{"compound": "In6Ga2TeSe7", "system": "Cd on the In site (site 3 of 6) in a sheet, 1 in 12", "method": "HSE06", "computed largest E_g near the Fermi energy [eV]": 1.250, "computed highest occupied to lowest unoccupied eigenvalue gap [eV]": 0.690, "cell spin magnetic moment [μB]": 1, "highest spin moment of any atom [μB]": 0.155}
{"compound": "MoPO5", "space_group": "P4/n", "method": "rSCAN", "computed largest E_g near the Fermi energy [eV]": 1.808, "computed highest occupied to lowest unoccupied eigenvalue gap [eV]": 1.213}
{"compound": "Mg3MnN3", "space_group": "Cmcm", "system": "C on the N site (6-fold site), 1 in 12", "method": "HSE06", "computed largest E_g near the Fermi energy [eV]": 1.395, "computed highest occupied to lowest unoccupied eigenvalue gap [eV]": 1.395, "cell spin magnetic moment [μB]": 1, "highest spin moment of any atom [μB]": 1.847}
{"compound": "In2Ge2O7", "space_group": "Fd-3m", "system": "Sc substituting for In, 1 in 8", "experiment": "undoped In2Ge2O7 (C2/m): band gap 4.43 eV", "method": "DD-r2SCANH", "computed largest E_g near the Fermi energy [eV]": 4.348, "computed highest occupied to lowest unoccupied eigenvalue gap [eV]": 4.348}
{"compound": "Pb4S2SeTe", "space_group": "C2", "system": "neutral Pb interstitial, 32-atom cell", "method": "DD-RSH-CAM", "computed largest E_g near the Fermi energy [eV]": 0.292, "computed highest occupied to lowest unoccupied eigenvalue gap [eV]": 0.292}
{"compound": "Hf2SnS4Se2", "space_group": "P3m1", "system": "As on the S site (site 4 of 4), 1 in 16", "method": "MN15", "remark": "doubtful: a missing or small moment may come from starting with too little spin, or none", "computed largest E_g near the Fermi energy [eV]": 0.663, "computed highest occupied to lowest unoccupied eigenvalue gap [eV]": 0.000, "cell spin magnetic moment [μB]": 0.000, "highest spin moment of any atom [μB]": 0.000}
{"compound": "ZnTeMoO6", "space_group": "P21212", "system": "W substituting for Mo, 1 in 4", "method": "rVV10", "computed largest E_g near the Fermi energy [eV]": 2.902, "computed highest occupied to lowest unoccupied eigenvalue gap [eV]": 2.902}
{"compound": "Ba2BO3Br", "space_group": "P-3m1", "system": "Ge substituting for B, 1 in 6", "method": "evGW@r2SCAN", "remark": "doubtful", "computed largest E_g near the Fermi energy [eV]": 3.232}
{"compound": "zinc-blende CdSe", "space_group": "F-43m", "system": "Te substituting for Cd, 12.5% Te", "experiment": "undoped CdSe (sphalerite, F-43m): band gap 1.7 eV (300 K, direct)", "method": "HSEsol", "computed largest E_g near the Fermi energy [eV]": 0.452, "computed highest occupied to lowest unoccupied eigenvalue gap [eV]": 0.452}
{"compound": "CaAgAsO4", "space_group": "I-4", "system": "K on the Ca site, 1 in 4", "method": "HSE06", "computed largest E_g near the Fermi energy [eV]": 2.014, "computed highest occupied to lowest unoccupied eigenvalue gap [eV]": 1.230, "cell spin magnetic moment [μB]": 1, "highest spin moment of any atom [μB]": 0.512}
{"compound": "SrZn2O3", "space_group": "Immm", "system": "Hg on the Zn site, 1 in 18", "method": "PBEsol0+SOC", "computed largest E_g near the Fermi energy [eV]": 3.280, "computed highest occupied to lowest unoccupied eigenvalue gap [eV]": 3.280}
{"compound": "Te2As2Se", "system": "sheet", "method": "HSE06", "computed largest E_g near the Fermi energy [eV]": 1.178, "computed highest occupied to lowest unoccupied eigenvalue gap [eV]": 1.178}
{"compound": "α-gallium oxide", "space_group": "R-3c", "system": "Sc on the Ga site, 1 in 16", "experiment": "undoped Ga2O3 (α, corundum, R-3c): band gap 5.1 eV", "method": "r2SCAN+D3(BJ)-ATM", "computed largest E_g near the Fermi energy [eV]": 3.738, "computed highest occupied to lowest unoccupied eigenvalue gap [eV]": 3.738}
{"compound": "2H-silver aluminate", "system": "Sb on the Al site, 1 in 8", "experiment": "undoped AgAlO2 (Pna21): band gap 2.83 eV", "method": "PBEsol", "computed largest E_g near the Fermi energy [eV]": 0.377, "computed highest occupied to lowest unoccupied eigenvalue gap [eV]": 0.000}
{"compound": "Ra2PdO3", "space_group": "Immm", "system": "neutral O vacancy (next to 1 Pd), 30-atom cell", "method": "HSE06", "computed largest E_g near the Fermi energy [eV]": 1.224, "computed highest occupied to lowest unoccupied eigenvalue gap [eV]": 1.224}
{"compound": "Cu4Zn2Si2TeSe7", "space_group": "P1", "system": "close pair", "method": "r2SCANh", "remark": "doubtful: the cells may differ in a second way, such as a distortion that only some of them made, so their differences needn't come from the stated change", "computed largest E_g near the Fermi energy [eV]": 1.440, "computed highest occupied to lowest unoccupied eigenvalue gap [eV]": 1.440}
{"compound": "BaSrGeO4", "space_group": "P2_1/m", "system": "neutral O interstitial, 28-atom cell", "method": "TM", "computed largest E_g near the Fermi energy [eV]": 3.285, "computed highest occupied to lowest unoccupied eigenvalue gap [eV]": 3.285}
{"compound": "double perovskite Ba2MgTeO6", "system": "Sc on the Ba site, 1 in 8", "method": "r2SCAN", "computed largest E_g near the Fermi energy [eV]": 2.337, "computed highest occupied to lowest unoccupied eigenvalue gap [eV]": 0.000}
{"compound": "HgZn5Se6", "space_group": "P1", "method": "HSE06", "computed largest E_g near the Fermi energy [eV]": 1.705, "computed highest occupied to lowest unoccupied eigenvalue gap [eV]": 1.705}
{"compound": "K3H2GeNO3", "space_group": "P-1", "system": "neutral N vacancy, 40-atom cell", "method": "evGW0@r2SCAN", "computed largest E_g near the Fermi energy [eV]": 3.611, "computed highest occupied to lowest unoccupied eigenvalue gap [eV]": 1.793}
{"compound": "RbLiZnSe2", "space_group": "I-4m2", "system": "neutral Zn vacancy, 25-atom cell", "method": "HSE06", "remark": "doubtful: differences from other cells or methods may come from unequal k-meshes, smearings or other settings", "computed largest E_g near the Fermi energy [eV]": 3.111}
{"compound": "W2Se3Te", "space_group": "P-6m2", "method": "vdW-DF2", "computed largest E_g near the Fermi energy [eV]": 0.635, "computed highest occupied to lowest unoccupied eigenvalue gap [eV]": 0.635}
{"compound": "CsKIn2I4", "space_group": "P2/m", "method": "DD-RSH-CAM", "computed largest E_g near the Fermi energy [eV]": 3.842, "computed highest occupied to lowest unoccupied eigenvalue gap [eV]": 3.842}
{"compound": "Na4NiTeO6", "space_group": "P-1", "system": "neutral O vacancy (site 3 of 6), 48-atom cell", "method": "HSE06", "computed largest E_g near the Fermi energy [eV]": 3.168, "computed highest occupied to lowest unoccupied eigenvalue gap [eV]": 3.168, "cell spin magnetic moment [μB]": 8, "highest spin moment of any atom [μB]": 1.736}